Calculated properties

V2TaMoC4 (C2/m) by PBEsol -> bulk modulus 330 GPa
Rb2CaZnBr6 (Fm-3m) by PET-MAD-S 1.6 (machine-learned potential) -> bulk modulus 27 GPa
β-Sn₃N₄ by PBEsol -> bulk modulus 114 GPa; vs experimental value: Sn3N4 (Fd-3m): bulk modulus 158 GPa (powder, high-pressure X-ray diffraction in argon)
In4GaP5 (R3m) by PET-OMat-S (machine-learned potential) -> bulk modulus 60 GPa
In₈SeS₅ (P2/m, No. 10) by SevenNet-0 (machine-learned potential) (remark: doubtful: it relaxed to a cell whose proportions differ from the given one's by over 8%) -> bulk modulus 24 GPa
Pd₂GeSi (P2₁, No. 4) by PET-MAD-S 1.6 (machine-learned potential) -> bulk modulus 68 GPa
PdNiAg₂ (Pmmm, No. 47) by PET-OMat-S (machine-learned potential) -> bulk modulus 127 GPa
LaYO₂I₂ (Imma, No. 74) by PBE+D3(BJ) -> bulk modulus 34 GPa